Formula	Symmetry	Case	Method	Remark	Result	experiment
monoclinic HfO₇Sc₂Si	Cm, No. 8	substitutional Se on the O site (site 3 of 5), x_Se = 3.57%	HSE06 hybrid DFT	-	a 6.818 Å; unit-cell edge length b 8.459 Å; c 5.305 Å; average distance from the impurity site to its closest neighbour 2.235 Å; ΔV/V (per-atom volumes) 2.479 %	-
trigonal Ga₃Rh₂Ru	P3̄m1, No. 164	-	r2SCAN meta-GGA	-	a 4.237 Å; c 10.39 Å	-
rutile magnesium fluoride	-	-	GGA-PBEsol	-	atomic volume 11.0 Å³ per atom	volume = 10.88 Å³/atom (diffraction)
rhombohedral NiPt₂Si₄	R3̄m, No. 166	-	HSE06 hybrid DFT	doubtful: it includes the strain energy of another functional's geometry	formation energy from the elements -0.52 eV per atom	-
Sc3In2AlN6	Pm	neutral N vacancy (site 6 of 6), 48-atom cell, from the pure elements	GGA-PBEsol	doubtful: it relaxed to a cell whose proportions differ from the given one's by over 8%	formation energy E_f 1.90 eV	-
cubic Ga₁₂Mg	Im3̄, No. 204	neutral interstitial H atom, supercell size: 26 atoms	HSE06 hybrid DFT	-	N(E) within ~0.4 eV of E_F 0.327 states/eV per atom	-
La4RuSn	C2/c	-	GGA-PBEsol	-	N(E) within ~0.4 eV of E_F 1.019 states/eV per atom	-
monoclinic Pt₃S₃SeTe₂	Cm, No. 8	-	r2SCAN+D3(BJ)	-	atomic volume 21.5 Å³ per atom	-
tetragonal Pt₂SrZr₂	I4/mmm, No. 139	neutral Pt vacancy, supercell size: 25 atoms	r2SCAN meta-GGA	-	average displacement of first-nearest-neighbor atoms away from the defect site 0.014 Å; maximum atomic displacement in the host lattice 0.066 Å	-
InSbTe2	P21/m	sheet, 1 layer	BEEF-vdW	-	work function φ 4.20 eV	-
V2PdAgS4	P-3m1	(11-20) surface, 6.2 Å film	GGA-PBEsol	-	calculated E_gap 0.00 eV	-
monoclinic AlGa₃O₈Si	Cm, No. 8	substitutional F on the O site (site 2 of 8), substituted fraction x = 1/16	HSE06 hybrid DFT	-	calculated largest spacing between adjacent energy levels near the Fermi level 4.336 eV; calculated gap between the highest occupied and lowest unoccupied levels 0.000 eV	-
GaAl2AsSb2	I-4m2	(100) surface, 8.5 Å film	HISS	doubtful: it includes the strain energy of another functional's geometry	surface formation energy 0.68 J/m2	-
orthorhombic ordered PbS₀.₈₇₅Se₀.₁₂₅	Cmmm, No. 65	neutral Se-on-S antisite (site 3 of 3), supercell size: 32 atoms	HSE06 hybrid DFT	-	calculated largest spacing between adjacent energy levels near the Fermi level 0.624 eV; calculated gap between the highest occupied and lowest unoccupied levels 0.624 eV	-
monoclinic ordered Sn₀.₇₅Ge₀.₂₅SSe	P2/m, No. 10	-	PBE0-1/3	-	calculated largest spacing between adjacent energy levels near the Fermi level 2.347 eV; calculated gap between the highest occupied and lowest unoccupied levels 2.347 eV	-
Al5P3AsSb	R3m	-	MACE-MPA-0 (machine-learned potential)	-	polycrystalline shear modulus in the Voigt-Reuss-Hill approximation 36.00 GPa; Hill-averaged Young's modulus 94.25 GPa; elastic constant C11 136.9 GPa; elastic constant C12 57.09 GPa; elastic constant C13 51.36 GPa; elastic constant C33 147.0 GPa	-
SnGeSi14C4	Pm	-	GGA-PBEsol	-	formation energy from the elements 0.33 eV per atom	-
orthorhombic Al₃Ca₂	Fdd2, No. 43	-	HSE06 hybrid DFT	doubtful: it includes the strain energy of another functional's geometry	formation energy from the elements -0.25 eV per atom	-
SrO2	-	(100) film, about 10 Å thick	optB86b-vdW	-	VBM depth below vacuum 4.19 eV	-
tetragonal GeO₄V	I4₁md, No. 109	-	r2SCAN meta-GGA	-	calculated density 5.413 g/cc; mean distance to the closest neighbouring atom 1.884 Å; a 6.243 Å; c 5.906 Å; average nearest-neighbor distance around Ge (CN = 6) 1.894 Å; average nearest-neighbor distance around V (CN = 6) 1.930 Å	-
rhombohedral AgAlSc₄Zn₂	R3̄m, No. 166	-	GGA-PBEsol	-	bulk modulus B_0 85 GPa	-
Na3NbS2Se2	Fmm2	P substituting for Se, 1 in 8	r2SCAN meta-GGA	-	net spin magnetic moment per cell 1 μ_B; max. atomic spin moment m_s 0.267 μ_B	-
Zr2Ta2Rh	I4/mmm	-	vdW-DF-C09	doubtful: it includes the strain energy of another functional's geometry	formation energy from the elements -0.33 eV per atom	-
monoclinic FeNaO₈Se₂	C2/m, No. 12	substitutional Cl on the O site (site 3 of 3), substituted fraction x = 1/24	LDA+U	-	net spin magnetic moment per cell 14 μ_B; max. atomic spin moment m_s 4.078 μ_B	-
ScPt2In	P4/mmm	-	PET-MAD-S 1.6 (machine-learned potential)	-	atomic volume 17.7 Å³ per atom	-
ordered InTe₀.₂₅Se₀.₃₇₅S₀.₃₇₅	-	substitutional N on the Se site (site 3 of 3) in a sheet, substituted fraction x = 1/6	r2SCAN meta-GGA	-	a 4.031 Å; unit-cell edge length b 13.86 Å; vertical distance between the top and bottom atoms 5.852 Å; average nearest-neighbor distance at the 3-coordinate dopant site 2.149 Å; per-atom area change ΔA/A_0 -1.821 %	-
Sc2TiRh5B2	P4/mbm	Se substituting for B, 1 in 8	r2SCAN meta-GGA	-	N(E) within ~0.4 eV of E_F 0.316 states/eV per atom	-
IrPdSi2	P21/m	-	GGA-PBEsol	-	softest optical mode frequency at q = 0 (negative if unstable) 91.35 cm-1	-
BaIrSO	P21/m	-	DFT-LDA	doubtful: it includes the strain energy of another functional's geometry	formation energy from the elements -1.44 eV per atom	-
CoPd2Ni5	Immm	-	r2SCAN meta-GGA	-	atomic volume 11.9 Å³ per atom	-
rhombohedral At₃Sb	R3̄, No. 148	-	DFT-LDA	-	calculated E_gap 1.31 eV	-
hexagonal BaO₉Si₄	P6̄c2, No. 188	substitutional Ge on the O site (2-fold site), substituted fraction x = 1/18	optB86b-vdW	doubtful: it includes the strain energy of another functional's geometry	substitution energy E_sub 8.82 eV	-